With DFT-r2SCAN, we obtain for L10 TiRh an atomic volume of 14.7 Å^3/atom. Measurements on it find a volume of 14.95 Å³/atom (diffraction).
With PBEsol with the coupling to phonons, we obtain for Pd3AuH (Pm-3m) a Sommerfeld constant γ of 10.48 mJ/(mol K²).
With DFT-PBEsol, we obtain for SrAu (Pm-3m) a D_calc of 8.91 g/cm3 and a density of states at the Fermi energy of 0.68 per eV per atom.
Calculations on RbTlCl2 (Fm-3m) with DFT-HSE06 yield a calculated energy band gap of 4.81 eV.
With DFT-HSE06, we obtain for La2ThO4Te (P4/mmm) a net magnetization of 0.00 Bohr magnetons per atom.
With DFT-r2SCAN, we obtain for LiZn2 (Cmmm) a net magnetization of 0.00 Bohr magnetons per atom.
Calculations on MgPd2Cd2 (I4/mmm) with DFT-PBEsol yield an atomic volume of 16.9 Å^3/atom.
Calculations on KCu4Se3 (P4/mmm) with DFT-r2SCAN yield a D_calc of 5.67 g/cm3, a decomposition energy ΔE_d (compound minus competing phases) of 13 meV atom⁻¹, a cohesive energy (E_coh) of 3.45 eV atom⁻¹ and a density of states at the Fermi energy of 0.37 per eV per atom.
Calculations on Cs2PdI6 (I4/mmm) with DFT-HSE06 yield a calculated minimum vertical gap between the valence and conduction bands of 1.34 eV.
With r2SCAN, from the optical spectrum, we obtain for In4Sn (R3m) (wavelength: 633, thickness: 10) a conduction-electron plasma energy of 8.49 eV.
With DFT-HSE06, we obtain for NaSiBO4 (I-4) a calculated minimum vertical gap between the valence and conduction bands of 7.80 eV, a D_calc of 2.77 g/cm3 and a decomposition energy ΔE_d (compound minus competing phases) of -11 meV atom⁻¹.
With DFT-PBEsol, we obtain for niobium monoselenide (P-6m2) a phonon-limited electrical resistivity at 300 K in the lowest-resistivity direction of 14.10 μΩ·cm, an electrical resistivity anisotropy ratio (max/min) of 1.94 and a square-wire resistivity ρ (w = 8 nm, T = 300 K) of 20.4 μΩ·cm.
With DFT-r2SCAN, we obtain for LuCuS2 (P3m1) a highest piezoelectric coupling k² for thickness-longitudinal vibration of 0.9 %, a maximum longitudinal piezoelectric strain coefficient of 4.3 pC/N, a largest e_33 over all crystal orientations of 0.43 C/m², a maximum effective transverse piezoelectric coefficient e31,f of 0.36 C/m², a largest g_33 over all crystal orientations of 32.9 mV m/N and a maximum energy harvesting figure of merit e31,f²/ε of 1.0 GPa.
With DFT-HSE06, we obtain for cesium metagermanate (C2/m) a calculated minimum vertical gap between the valence and conduction bands of 5.26 eV.
With DFT-r2SCAN, we obtain for chalcopyrite lithium gallium selenide an atomic volume of 23.3 Å^3/atom. In the lab, LiGaSe2 (Pna21) shows a volume of 22.98 Å³/atom (diffraction).
Calculations on CsInF2 (C2/c) with DFT-HSE06 yield a calculated energy band gap of 3.27 eV.
Calculations on MgPt (P213) (compare: structure) with DFT (LDA) yield a volume V calculated within the local density approximation (LDA) of 15.39 Å^3/atom and an energy of formation ΔE_f (DFT-LDA) of -0.701 eV atom⁻¹. Measurements on it find a formation enthalpy of -157 kJ/mol (give or take 0.022, at 298 K, by solution calorimetry).
Calculations on KAuCl3 (I4/m) with DFT-HSE06 yield a calculated energy band gap of 0.70 eV.
With isotropic Eliashberg theory in PBEsol, we obtain for CaPtH3 (Pm-3m) a superconducting critical temperature T_c from the isotropic Eliashberg equations of 0.0 K.
With RPBE, we obtain for BaCaPt (Pnma) (compare: mixture) an E_g (RPBE) of 0.00 eV.
Calculations on thallium bismuth sulfide (R-3m) with r2SCAN+rVV10 yield a largest principal effective mass of holes of 0.33 m0, a separation ΔE between the top valence band and the next lower band at the hole band edge of 1.79 eV, a smallest vertical gap to the next band up among states near the conduction band edge of 1.35 eV, a minimum VB1–VB2 splitting over states near the VBM of 1.68 eV and an average effective mass of the heavier carrier of 0.25 m0.
Calculations on NaBr2Cl (P4/mmm) with DFT-HSE06 yield a calculated minimum vertical gap between the valence and conduction bands of 2.44 eV.
With an independent-particle absorption spectrum (r2SCAN+rVV10, shifted to HSE06's gap), we obtain for ThTiBr4Cl4 (I-4) a Δn(589 nm) of 0.067, a refractive index n (λ = 589 nm) of 2.08 and a calculated absorption onset relative to the band gap of 0.04 eV.
With a fit to the RPA's screening (on r2SCAN's bands), we obtain for anti-CdCl2-type cesium oxide (R-3m) an inverse screening length μ of 1.17 Å⁻¹.